Computed values

Crystal	Symmetry	experiment	Theory	Remark	Result
CuGaSnS4	I-4	-	r2SCAN+rVV10	-	lattice thermal conductivity along a at 300 K by the Boltzmann equation in r2SCAN 8.94 W/(m K); lattice thermal conductivity along b at 300 K by the Boltzmann equation in r2SCAN 8.94 W/(m K); lattice thermal conductivity along c at 300 K by the Boltzmann equation in r2SCAN 11.93 W/(m K); free path beyond which half of the heat is carried at 300 K by the Boltzmann equation in r2SCAN 133.7 nm; mean lattice thermal conductivity with one isotope of each element at 300 K by the Boltzmann equation in r2SCAN 10.21 W/(m K); share of the heat-carrying phonons' scattering that is by four-phonon collisions at 300 K by the Boltzmann equation in r2SCAN 15.8 %
BaLaGaO4	P2_12_12_1	-	r2SCAN	-	lattice thermal conductivity along a at 300 K by the Boltzmann equation in r2SCAN 2.07 W/(m K); lattice thermal conductivity along b at 300 K by the Boltzmann equation in r2SCAN 1.98 W/(m K); lattice thermal conductivity along c at 300 K by the Boltzmann equation in r2SCAN 2.07 W/(m K); free path beyond which half of the heat is carried at 300 K by the Boltzmann equation in r2SCAN 24.4 nm; mean lattice thermal conductivity with one isotope of each element at 300 K by the Boltzmann equation in r2SCAN 2.05 W/(m K); share of the heat-carrying phonons' scattering that is by four-phonon collisions at 300 K by the Boltzmann equation in r2SCAN 7.4 %
Ca5Ga2As6	Pbam	-	r2SCAN+rVV10	-	lattice thermal conductivity along a at 300 K by the Boltzmann equation in r2SCAN 2.28 W/(m K); lattice thermal conductivity along b at 300 K by the Boltzmann equation in r2SCAN 2.15 W/(m K); lattice thermal conductivity along c at 300 K by the Boltzmann equation in r2SCAN 4.11 W/(m K); free path beyond which half of the heat is carried at 300 K by the Boltzmann equation in r2SCAN 24.2 nm; mean lattice thermal conductivity with one isotope of each element at 300 K by the Boltzmann equation in r2SCAN 2.87 W/(m K); share of the heat-carrying phonons' scattering that is by four-phonon collisions at 300 K by the Boltzmann equation in r2SCAN 5.8 %
MgGeP2	I-42d	-	r2SCAN	-	lattice thermal conductivity along a at 300 K by the Boltzmann equation in r2SCAN 22.54 W/(m K); lattice thermal conductivity along b at 300 K by the Boltzmann equation in r2SCAN 22.54 W/(m K); lattice thermal conductivity along c at 300 K by the Boltzmann equation in r2SCAN 25.84 W/(m K); free path beyond which half of the heat is carried at 300 K by the Boltzmann equation in r2SCAN 195.4 nm; mean lattice thermal conductivity with one isotope of each element at 300 K by the Boltzmann equation in r2SCAN 24.97 W/(m K); share of the heat-carrying phonons' scattering that is by four-phonon collisions at 300 K by the Boltzmann equation in r2SCAN 6.0 %
orthorhombic perovskite LaGaO3	-	-	r2SCAN	-	lattice thermal conductivity along a at 300 K by the Boltzmann equation in r2SCAN 4.97 W/(m K); lattice thermal conductivity along b at 300 K by the Boltzmann equation in r2SCAN 3.91 W/(m K); lattice thermal conductivity along c at 300 K by the Boltzmann equation in r2SCAN 5.27 W/(m K); free path beyond which half of the heat is carried at 300 K by the Boltzmann equation in r2SCAN 27.2 nm; mean lattice thermal conductivity with one isotope of each element at 300 K by the Boltzmann equation in r2SCAN 4.74 W/(m K); share of the heat-carrying phonons' scattering that is by four-phonon collisions at 300 K by the Boltzmann equation in r2SCAN 9.2 %
BaSnS2	P2_1/c	-	r2SCAN+rVV10	-	lattice thermal conductivity along a at 300 K by the Boltzmann equation in r2SCAN 1.68 W/(m K); lattice thermal conductivity along b at 300 K by the Boltzmann equation in r2SCAN 0.81 W/(m K); lattice thermal conductivity along c at 300 K by the Boltzmann equation in r2SCAN 1.53 W/(m K); free path beyond which half of the heat is carried at 300 K by the Boltzmann equation in r2SCAN 14.0 nm; mean lattice thermal conductivity with one isotope of each element at 300 K by the Boltzmann equation in r2SCAN 1.33 W/(m K); share of the heat-carrying phonons' scattering that is by four-phonon collisions at 300 K by the Boltzmann equation in r2SCAN 7.7 %
InAl2P3	Cc	-	r2SCAN+rVV10	-	lattice thermal conductivity along a at 300 K by the Boltzmann equation in r2SCAN 25.29 W/(m K); lattice thermal conductivity along b at 300 K by the Boltzmann equation in r2SCAN 22.31 W/(m K); lattice thermal conductivity along c at 300 K by the Boltzmann equation in r2SCAN 26.43 W/(m K); free path beyond which half of the heat is carried at 300 K by the Boltzmann equation in r2SCAN 600.4 nm; mean lattice thermal conductivity with one isotope of each element at 300 K by the Boltzmann equation in r2SCAN 24.84 W/(m K); share of the heat-carrying phonons' scattering that is by four-phonon collisions at 300 K by the Boltzmann equation in r2SCAN 6.4 %
GdScS3	Pnma	-	r2SCAN	without scattering by spins	lattice thermal conductivity along a at 300 K by the Boltzmann equation in r2SCAN 2.35 W/(m K); lattice thermal conductivity along b at 300 K by the Boltzmann equation in r2SCAN 2.06 W/(m K); lattice thermal conductivity along c at 300 K by the Boltzmann equation in r2SCAN 2.02 W/(m K); mean lattice thermal conductivity with one isotope of each element at 300 K by the Boltzmann equation in r2SCAN 2.17 W/(m K); lattice thermal conductivity in its best direction at 300 K by the Boltzmann equation in r2SCAN 2.35 W/(m K)
Sr4SnO6	R-3c	-	r2SCAN	-	lattice thermal conductivity along a at 300 K by the Boltzmann equation in r2SCAN 3.02 W/(m K); lattice thermal conductivity along b at 300 K by the Boltzmann equation in r2SCAN 3.02 W/(m K); lattice thermal conductivity along c at 300 K by the Boltzmann equation in r2SCAN 4.70 W/(m K); free path beyond which half of the heat is carried at 300 K by the Boltzmann equation in r2SCAN 21.8 nm; mean lattice thermal conductivity with one isotope of each element at 300 K by the Boltzmann equation in r2SCAN 3.59 W/(m K); share of the heat-carrying phonons' scattering that is by four-phonon collisions at 300 K by the Boltzmann equation in r2SCAN 8.0 %
LiInSe2	Pna21	thermal conductivity = 4.9 W/(m K) (295 K)	r2SCAN	-	lattice thermal conductivity along a at 300 K by the Boltzmann equation in r2SCAN 5.04 W/(m K); lattice thermal conductivity along b at 300 K by the Boltzmann equation in r2SCAN 4.92 W/(m K); lattice thermal conductivity along c at 300 K by the Boltzmann equation in r2SCAN 6.19 W/(m K); free path beyond which half of the heat is carried at 300 K by the Boltzmann equation in r2SCAN 103.3 nm; mean lattice thermal conductivity with one isotope of each element at 300 K by the Boltzmann equation in r2SCAN 5.50 W/(m K); share of the heat-carrying phonons' scattering that is by four-phonon collisions at 300 K by the Boltzmann equation in r2SCAN 16.0 %
Sr2AlH7	C2/c	-	r2SCAN	-	lattice thermal conductivity along a at 300 K by the Boltzmann equation in r2SCAN 3.74 W/(m K); lattice thermal conductivity along b at 300 K by the Boltzmann equation in r2SCAN 3.04 W/(m K); lattice thermal conductivity along c at 300 K by the Boltzmann equation in r2SCAN 2.79 W/(m K); free path beyond which half of the heat is carried at 300 K by the Boltzmann equation in r2SCAN 51.2 nm; mean lattice thermal conductivity with one isotope of each element at 300 K by the Boltzmann equation in r2SCAN 3.23 W/(m K); share of the heat-carrying phonons' scattering that is by four-phonon collisions at 300 K by the Boltzmann equation in r2SCAN 6.1 %
InSe3	P1	-	r2SCAN+rVV10	-	lattice thermal conductivity along a at 300 K by the Boltzmann equation in r2SCAN 2.06 W/(m K); lattice thermal conductivity along b at 300 K by the Boltzmann equation in r2SCAN 0.60 W/(m K); lattice thermal conductivity along c at 300 K by the Boltzmann equation in r2SCAN 0.88 W/(m K); free path beyond which half of the heat is carried at 300 K by the Boltzmann equation in r2SCAN 14.2 nm; mean lattice thermal conductivity with one isotope of each element at 300 K by the Boltzmann equation in r2SCAN 1.15 W/(m K); share of the heat-carrying phonons' scattering that is by four-phonon collisions at 300 K by the Boltzmann equation in r2SCAN 11.0 %
CuPt-ordered Ga0.5Al0.5As	-	Ga0.5Al0.5As (alloy, F-43m): thermal conductivity = 11 W/(m K) (alloy)	r2SCAN+rVV10	-	lattice thermal conductivity along a at 300 K by the Boltzmann equation in r2SCAN 46.19 W/(m K); lattice thermal conductivity along b at 300 K by the Boltzmann equation in r2SCAN 46.19 W/(m K); lattice thermal conductivity along c at 300 K by the Boltzmann equation in r2SCAN 39.65 W/(m K); free path beyond which half of the heat is carried at 300 K by the Boltzmann equation in r2SCAN 187.4 nm; mean lattice thermal conductivity with one isotope of each element at 300 K by the Boltzmann equation in r2SCAN 44.81 W/(m K); share of the heat-carrying phonons' scattering that is by four-phonon collisions in r2SCAN with dispersion forces at 300 K 10.3 %
Cd2UO5	C2/c	-	r2SCAN	-	lattice thermal conductivity along a at 300 K by the Boltzmann equation in r2SCAN 1.69 W/(m K); lattice thermal conductivity along b at 300 K by the Boltzmann equation in r2SCAN 1.39 W/(m K); lattice thermal conductivity along c at 300 K by the Boltzmann equation in r2SCAN 1.14 W/(m K); free path beyond which half of the heat is carried at 300 K by the Boltzmann equation in r2SCAN 3.4 nm; mean lattice thermal conductivity with one isotope of each element at 300 K by the Boltzmann equation in r2SCAN 1.41 W/(m K); share of the heat-carrying phonons' scattering that is by four-phonon collisions at 300 K by the Boltzmann equation in r2SCAN 22.4 %
MgO	Fm-3m	thermal conductivity = 36 W/(m K) (cubic), thermal conductivity = 37.7 W/(m K) (298 K)	r2SCAN	-	lattice thermal conductivity along a at 300 K by the Boltzmann equation in r2SCAN 58.16 W/(m K); lattice thermal conductivity along b at 300 K by the Boltzmann equation in r2SCAN 58.16 W/(m K); lattice thermal conductivity along c at 300 K by the Boltzmann equation in r2SCAN 58.16 W/(m K); free path beyond which half of the heat is carried at 300 K by the Boltzmann equation in r2SCAN 43.2 nm; mean lattice thermal conductivity with one isotope of each element at 300 K by the Boltzmann equation in r2SCAN 66.37 W/(m K); share of the heat-carrying phonons' scattering that is by four-phonon collisions at 300 K by the Boltzmann equation in r2SCAN 10.3 %
ordered CdGeAs0.5P1.5	C2	-	r2SCAN	-	lattice thermal conductivity along a at 300 K by the Boltzmann equation in r2SCAN 10.41 W/(m K); lattice thermal conductivity along b at 300 K by the Boltzmann equation in r2SCAN 9.84 W/(m K); lattice thermal conductivity along c at 300 K by the Boltzmann equation in r2SCAN 11.07 W/(m K); free path beyond which half of the heat is carried at 300 K by the Boltzmann equation in r2SCAN 310.8 nm; mean lattice thermal conductivity with one isotope of each element at 300 K by the Boltzmann equation in r2SCAN 10.76 W/(m K); share of the heat-carrying phonons' scattering that is by four-phonon collisions at 300 K by the Boltzmann equation in r2SCAN 11.0 %
HfSeS	P3m1	-	r2SCAN+D4	-	lattice thermal conductivity along a at 300 K by the Boltzmann equation in r2SCAN 14.41 W/(m K); lattice thermal conductivity along b at 300 K by the Boltzmann equation in r2SCAN 14.41 W/(m K); lattice thermal conductivity along c at 300 K by the Boltzmann equation in r2SCAN 1.70 W/(m K); share of the heat-carrying phonons' scattering that is by four-phonon collisions at 300 K by the Boltzmann equation in r2SCAN 7.2 %; free path beyond which half of the heat is carried at 300 K by the Boltzmann equation in r2SCAN 70.5 nm; mean lattice thermal conductivity with one isotope of each element at 300 K by the Boltzmann equation in r2SCAN 10.25 W/(m K)
ZnIn2GeAs4	I-42m	-	r2SCAN+rVV10	-	lattice thermal conductivity along a at 300 K by the Boltzmann equation in r2SCAN 13.49 W/(m K); lattice thermal conductivity along b at 300 K by the Boltzmann equation in r2SCAN 13.49 W/(m K); lattice thermal conductivity along c at 300 K by the Boltzmann equation in r2SCAN 13.09 W/(m K); free path beyond which half of the heat is carried at 300 K by the Boltzmann equation in r2SCAN 212.4 nm; mean lattice thermal conductivity with one isotope of each element at 300 K by the Boltzmann equation in r2SCAN 13.47 W/(m K); share of the heat-carrying phonons' scattering that is by four-phonon collisions at 300 K by the Boltzmann equation in r2SCAN 11.0 %
half-Heusler TiPtSn	F-43m	-	r2SCAN	-	lattice thermal conductivity along a at 300 K by the Boltzmann equation in r2SCAN 18.57 W/(m K); lattice thermal conductivity along b at 300 K by the Boltzmann equation in r2SCAN 18.57 W/(m K); lattice thermal conductivity along c at 300 K by the Boltzmann equation in r2SCAN 18.57 W/(m K); free path beyond which half of the heat is carried at 300 K by the Boltzmann equation in r2SCAN 143.8 nm; mean lattice thermal conductivity with one isotope of each element at 300 K by the Boltzmann equation in r2SCAN 19.06 W/(m K); share of the heat-carrying phonons' scattering that is by four-phonon collisions at 300 K by the Boltzmann equation in r2SCAN 4.5 %
Tl3AsO4	P6_3	-	r2SCAN+rVV10	-	lattice thermal conductivity along a at 300 K by the Boltzmann equation in r2SCAN 0.61 W/(m K); lattice thermal conductivity along b at 300 K by the Boltzmann equation in r2SCAN 0.61 W/(m K); lattice thermal conductivity along c at 300 K by the Boltzmann equation in r2SCAN 1.30 W/(m K); free path beyond which half of the heat is carried at 300 K by the Boltzmann equation in r2SCAN 16.1 nm; mean lattice thermal conductivity with one isotope of each element at 300 K by the Boltzmann equation in r2SCAN 0.84 W/(m K); share of the heat-carrying phonons' scattering that is by four-phonon collisions at 300 K by the Boltzmann equation in r2SCAN 18.7 %
zincblende GaP	F-43m	thermal conductivity = 110 W/(m K) (298 K, undoped), thermal conductivity = 0.77 W/(cm K) (cubic, 300 K)	r2SCAN	-	lattice thermal conductivity along a at 300 K by the Boltzmann equation in r2SCAN 102.25 W/(m K); lattice thermal conductivity along b at 300 K by the Boltzmann equation in r2SCAN 102.25 W/(m K); lattice thermal conductivity along c at 300 K by the Boltzmann equation in r2SCAN 102.25 W/(m K); free path beyond which half of the heat is carried at 300 K by the Boltzmann equation in r2SCAN 733.9 nm; mean lattice thermal conductivity with one isotope of each element at 300 K by the Boltzmann equation in r2SCAN 113.20 W/(m K); share of the heat-carrying phonons' scattering that is by four-phonon collisions at 300 K by the Boltzmann equation in r2SCAN 14.7 %
Ca2TeCl2	P-3m1	-	r2SCAN+rVV10	-	lattice thermal conductivity along a at 300 K by the Boltzmann equation in r2SCAN 2.00 W/(m K); lattice thermal conductivity along b at 300 K by the Boltzmann equation in r2SCAN 2.00 W/(m K); lattice thermal conductivity along c at 300 K by the Boltzmann equation in r2SCAN 2.25 W/(m K); free path beyond which half of the heat is carried at 300 K by the Boltzmann equation in r2SCAN 10.4 nm; mean lattice thermal conductivity with one isotope of each element at 300 K by the Boltzmann equation in r2SCAN 2.10 W/(m K); share of the heat-carrying phonons' scattering that is by four-phonon collisions at 300 K by the Boltzmann equation in r2SCAN 13.0 %
SrBiO2Cl	Cmcm	-	r2SCAN+rVV10	-	lattice thermal conductivity along a at 300 K by the Boltzmann equation in r2SCAN 3.97 W/(m K); lattice thermal conductivity along b at 300 K by the Boltzmann equation in r2SCAN 1.34 W/(m K); lattice thermal conductivity along c at 300 K by the Boltzmann equation in r2SCAN 6.28 W/(m K); free path beyond which half of the heat is carried at 300 K by the Boltzmann equation in r2SCAN 16.3 nm; mean lattice thermal conductivity with one isotope of each element at 300 K by the Boltzmann equation in r2SCAN 3.88 W/(m K); share of the heat-carrying phonons' scattering that is by four-phonon collisions at 300 K by the Boltzmann equation in r2SCAN 10.8 %
CaY2Te4	P2/m	-	r2SCAN	-	lattice thermal conductivity along a at 300 K by the Boltzmann equation in r2SCAN 3.44 W/(m K); lattice thermal conductivity along b at 300 K by the Boltzmann equation in r2SCAN 4.20 W/(m K); lattice thermal conductivity along c at 300 K by the Boltzmann equation in r2SCAN 2.44 W/(m K); free path beyond which half of the heat is carried at 300 K by the Boltzmann equation in r2SCAN 25.0 nm; mean lattice thermal conductivity with one isotope of each element at 300 K by the Boltzmann equation in r2SCAN 3.30 W/(m K); share of the heat-carrying phonons' scattering that is by four-phonon collisions at 300 K by the Boltzmann equation in r2SCAN 7.3 %